[HSE06 hybrid DFT] WIr (P4/nmm): energy of formation = -0.1 eV per atom
[BLYP] LaRu2SiAs (I4mm): energy of formation = -0.7 eV per atom
[DFT (PBEsol)] Hf2NbN3 (Immm): density of states within about 0.2 eV of the Fermi level = 0.308 states/eV per atom
[r2SCAN meta-GGA] NbSiP (P4/nmm), shear strain of +4.5% between the [001] and [110] directions: density of states within about 0.2 eV of the Fermi level = 0.177 states/eV per atom, energy relative to the unstrained cell = 4.108 meV/atom, shear stress = 2.778 GPa
[DFT-LDA] AlBiS2 (P2/c): density of states within about 0.2 eV of the Fermi level = 0.117 states/eV per atom
[r²SCAN+D3(BJ)-ATM] InGaP2 (Cmmm): volume = 24 Å³ per atom
[HSE06 hybrid DFT] RbYS2 (R3m): density = 3.607 g/cm³, mean distance to the nearest neighbour = 2.899 Å, lattice constant a = 4.043 Å, lattice constant c = 23.26 Å, mean distance from the Rb site to its 6 nearest neighbours = 3.346 Å
[rev-vdW-DF2] ScTe (P-6m2): volume = 25 Å³ per atom [experimental value: ScTe (P63/mmc): volume = 24.71 Å³/atom (293 K, diffraction)]
[SevenNet-l3i5 (machine-learned potential)] VRh (Pmma), using the CrRh cell parameters: lowest optical phonon at the zone centre (negative if imaginary) = 54.89 cm⁻¹
[HSE06 hybrid DFT] SrYAu2Cu2 (P-3m1): theoretical band gap = 0.0 eV
[DFT (PBEsol)] Hf2RhAu (P4/mmm): volume = 18 Å³ per atom
[r2SCAN meta-GGA] AuMn2Zn (I-4m2) (remark: not the ground state): volume = 15 Å³ per atom
[optB88-vdW] TaNb2Al (P4/mmm): volume = 18 Å³ per atom
[PET-OMat-S (machine-learned potential)] In2GaAl2Sb5 (Imm2): elastic Debye temperature = 224.1 K
[DFT (PBEsol)] orthorhombic cadmium stannate, +1.5% strain applied along the [001] axis (remark: without LO-TO splitting): top optical phonon = 584 cm⁻¹
[MACE-MPA-0 (machine-learned potential)] K2RbOBr (P4/mmm) (remark: without LO-TO splitting): top optical phonon = 223 cm⁻¹
[r²SCAN+rVV10] TlSiTe3 (C2/m): density of states within about 0.2 eV of the Fermi level = 0.290 states/eV per atom
[r2SCAN meta-GGA] Rb2LuInI6 (Fm-3m): hole mass (harmonic mean over directions) = 0.499 m_e, highest zone-centre vibration of the computed cell = 130.0 cm⁻¹
[r2SCAN meta-GGA] InAlBAs3 (Pmn21): bulk modulus = 79 GPa
[HSE06 hybrid DFT] Nb2Ti3Ir (R-3m), using the Zr2Ti3Ir cell parameters: density of states within about 0.2 eV of the Fermi level = 0.632 states/eV per atom
[r2SCAN meta-GGA] Lu2Ga2P2SbAs (P2), on the lattice of In2Ga2P2SbAs: mean distance to the nearest neighbour = 2.467 Å, mean distance from the Lu site to its 4 nearest neighbours = 2.667 Å
[DFT (PBEsol)] Cd2Be2S3Se (Pmm2): lowest optical phonon at the zone centre (negative if imaginary) = 49.04 cm⁻¹, mean electronic relative permittivity = 6.249, long-wavelength refractive index (mean over directions) = 2.500
[r²SCAN+D3(BJ)] Zr4S5Se3 (Pm): mean electron mass = 0.71 electron masses
[r2SCAN meta-GGA] La4O4TeS (Cmmm): lowest optical phonon at the zone centre (negative if imaginary) = 47.81 cm⁻¹
[r2SCAN meta-GGA] Pt2AuHg3 (P4/mmm), 3 GPa: density of states within about 0.2 eV of the Fermi level = 0.293 states/eV per atom
[DFT-LDA] TiNb2Ru3 (P4/mmm): density of states within about 0.2 eV of the Fermi level = 0.992 states/eV per atom
[DFT (PBEsol)] SrRuIrSi2 (I-4m2): energy of formation = -0.8 eV per atom
[r2SCAN meta-GGA] HfSnGe2O8 (Cm): volume = 12 Å³ per atom
[BEEF-vdW] InGa2P2As (I-4m2): transverse speed of sound in a polycrystal = 2.934 km/s, elastic Debye temperature = 336.6 K
[TM] LiGaC (F-43m): mean electron mass = 0.29 electron masses
[DFT-LDA] copper(I) phosphide (P63/mmc): volume = 12 Å³ per atom [experimental value: Cu3P (P63cm): volume = 12.48 Å³/atom (diffraction)]
[DFT-LDA] indium monosulfide (R-3m), -2% (0001) biaxial strain: energy relative to the unstrained cell = 6.131 meV/atom, mean in-plane stress, positive in tension = -2.020 GPa